Computed values

When Ag2HgBi (F-43m) is calculated with revPBE, the volume per atom is 23.9 A^3/atom. We ran PET-OMat-S (machine-learned potential) on MoP (P-6m2) (+1.2% biaxial strain in the (0001) plane) and found that its volume per atom is 14.8 A^3/atom. Measurements on unstrained MoP (P-6m2) find a volume of 14.35 Å³/atom (diffraction). We ran r2SCAN on BaF5Fe (P212121) and found that its magnetization M is 0.00 μB per atom. We ran PBE on La2RuNi3Si4 (P4mm) and found that its calculated Eg sampled on the k-grid (possibly larger than the full-zone gap, set to 0 when less than 0.1 eV) is 0.00 eV.